Simulation summary

[RPBE+D3] tetragonal KNaH2 (P4/mmm): calculated minimum direct band gap = 2.945 eV
[GGA-PBE] TaMnCoAl (F-43m): calculated minimum direct band gap = 0.153 eV
[vdW-DF-cx] rhombohedral CaAl2SnO6 (R32), pressurized to 5 GPa: calculated minimum direct band gap = 1.284 eV
[HSE06@PBE] Na2PdAs2 (Cmcm) (remark: doubtful: the step to a band edge, which was taken from another method's bands, may not hold here): calculated minimum direct band gap = 1.155 eV
[GGA-PBE] trigonal GeNbAsO6 (P312): calculated minimum direct band gap = 0.926 eV
[HSE] trigonal BaGeCO (P3m1): calculated minimum direct band gap = 1.991 eV
[GW (G₀W₀@PBE)] trigonal Mg2Br3I (P3m1), uniaxial strain ∥ [11-20]: +1.5%: calculated minimum direct band gap = 4.702 eV
[B3LYP] GaN: calculated minimum direct band gap = 3.454 eV; vs lab value: band gap 3.42 eV (wurtzite)
[GGA-PBEsol] monoclinic B2NP (Cm), ε_biax = -1.5% in the (001) plane: calculated minimum direct band gap = 1.035 eV
[HSE06@PBE] InGaAl2O6 (R3), -1.2% biaxial strain in the (0001) plane: calculated minimum direct band gap = 4.925 eV
[HSE06@PBE] RbInS2 (I-42d): calculated minimum direct band gap = 2.848 eV
[HSEsol] GaScBN3 (P3m1), on the lattice of GaAlBN3: calculated minimum direct band gap = 4.145 eV
[HSE] BiSbSe3, nanosheet, in-plane εxx = εyy = +2%: calculated minimum direct band gap = 1.434 eV
[HSE06@PBE] monoclinic Ge2O3 (P21/c): calculated minimum direct band gap = 2.900 eV
[PBE+D3] cubic CeO2: calculated minimum direct band gap = 1.983 eV; vs lab value: smallest direct gap 3.27 eV (cubic fluorite, powder, UV-vis absorption)
[DFT-LDA] monoclinic SiO2 (C2), ε_biax = -2% in the (001) plane: calculated minimum direct band gap = 6.951 eV; vs lab value: unstrained SiO2 (P42/mnm): optical gap 8.75 eV (single crystal, 290 K, optical absorption threshold)
[GGA-PBE] trigonal TiO2 (P3221), ε_biax = +0.8% in the (0001) plane: calculated minimum direct band gap = 3.385 eV; vs lab value: unstrained TiO2 (anatase, I41/amd): smallest direct gap 3.98 eV (experiment quoted from earlier work)
[GGA-PBE] spinel Na2WO4, +2.4% biaxial strain in (001), no Poisson relaxation: calculated minimum direct band gap = 4.741 eV
[GW (G₀W₀@PBEsol)] cubic Al3GaP4 (P-43m), ε_biax = +0.8% in the (111) plane: calculated minimum direct band gap = 2.152 eV
[GGA-PBE] zinc-blende AlP (F-43m): calculated minimum direct band gap = 3.077 eV; vs lab value: smallest direct gap 3.62 eV (zincblende, 298 K)
[GGA-PBE] orthorhombic InGa2P3 (Cmc21), +2% [100] uniaxial strain, lateral dimensions fixed: calculated minimum direct band gap = 0.967 eV
[GW (G₀W₀@PBE)] fluorite CdF2 (Fm-3m): calculated minimum direct band gap = 6.162 eV; vs lab value: smallest direct gap 8.7 eV
[GGA-PBEsol] orthorhombic Zr3TiO8 (Amm2): calculated minimum direct band gap = 2.886 eV
[HSE06@PBE] rhombohedral KLiTa2O6 (R3), uniaxial strain ∥ [0001]: +1%: calculated minimum direct band gap = 4.662 eV
[r2SCAN+D3(BJ)] antifluorite Li2S: calculated minimum direct band gap = 5.022 eV
[GGA-PBEsol] TiSiO4 (C2), +2% biaxial strain in the (010) plane: calculated minimum direct band gap = 3.448 eV
[HSE] gamma-CuBr (F-43m): calculated minimum direct band gap = 2.131 eV; vs lab value: band gap 3.07 eV (zincblende, 4 K, two-photon absorption)
[HSE03] tetragonal Sr2ZrTiO6 (P4/mmm): calculated minimum direct band gap = 3.471 eV
[DFT-LDA] Sc2InY2N5 (Immm), at 6 GPa: calculated minimum direct band gap = 0.548 eV
[HSE06@PBE] trigonal Na2PdC2 (P-3m1), ε_biax = +1% in the (0001) plane: calculated minimum direct band gap = 1.700 eV; vs lab value: unstrained Na2PdC2 (P-3m1): smallest direct gap 2.09 eV (powder, diffuse reflectance)
[HSE06@PBE] phenacite-type Ge3N4, initially P63/m: calculated minimum direct band gap = 3.421 eV
[HSE06@PBE] hexagonal WMo3S8 (P-6m2): calculated minimum direct band gap = 2.227 eV